{"formula": "costibite CoSSb", "xc": "PET-OMat-S (machine-learned potential)", "cell volume per atom [A^3/atom]": 17, "experiment": "volume 17.15 Å³/atom (diffraction)"}
{"formula": "Nb3W2Al", "sg": "P4/mmm", "xc": "PET-OMat-S (machine-learned potential)", "formation energy [eV atom⁻¹]": -0.1}
{"formula": "NiO₃Zr", "sg": "R-3", "case": "+1% biaxial strain in the (10-10) plane", "xc": "rigid-ion Morse (force field)", "energy difference ΔE with respect to the unstrained lattice [meV/atom]": 1.932, "⟨σ∥⟩ (tension positive) [GPa]": 2.612}
{"formula": "CaHgTe₄Zn₂", "sg": "I-4", "xc": "DFT-PBEsol", "ΘD (elastic) [K]": 136.7}
{"formula": "AsB₂Bi₃Ga₂", "sg": "C2", "xc": "DFT (LDA)", "remark": "doubtful: it includes the strain energy of another functional's geometry", "formation energy [eV atom⁻¹]": 0.4}
{"formula": "AlRh₂Si₂", "sg": "P-3m1", "case": "on the lattice of Ni2AlSi2", "xc": "DFT-PBEsol", "calculated E_gap [eV]": 0.0}
{"formula": "Be₂SeTe₃Zn₂", "sg": "C2", "xc": "DFT-r2SCAN", "effective mass of electrons [m0]": 0.30}
{"formula": "NbO₄Ti", "sg": "I-4m2", "case": "-1% uniaxial strain along [001]", "xc": "DFT-PBEsol", "average DOS within approximately ±0.2 eV of the Fermi level [states/eV per atom]": 0.610, "spin polarization P close to the Fermi level [%]": 46.77, "maximum local spin moment [Bohr magnetons]": 0.318, "energy difference ΔE with respect to the unstrained lattice [meV/atom]": 0.342, "σ (uniaxial, tension positive) [GPa]": -0.753}
{"formula": "Br₆CsLiRbRh", "sg": "P3m1", "case": "+1.5% biaxial strain in the (11-20) plane", "xc": "DFT-HSE06", "calculated E_gap [eV]": 2.9}
{"formula": "HgZn3SeTe3", "sg": "R3m", "xc": "GW (G₀W₀@r²SCAN)", "calculated E_gap [eV]": 0.7}
{"formula": "1T-MoTe₂", "xc": "DFT (LDA)", "formation energy [eV atom⁻¹]": -0.1, "experiment": "MoTe2 (P21/m): formation enthalpy -84 kJ/mol (powder, 298.15 K, quoted from O'Hare and Hope)"}
{"formula": "SrMgZn5", "sg": "I-4m2", "case": "on the lattice of SrMgAu5", "xc": "DFT-r2SCAN", "average nearest-neighbor distance [Å]": 2.771, "Zn-site bond distance averaged over the first neighbor shell [Å]": 2.989}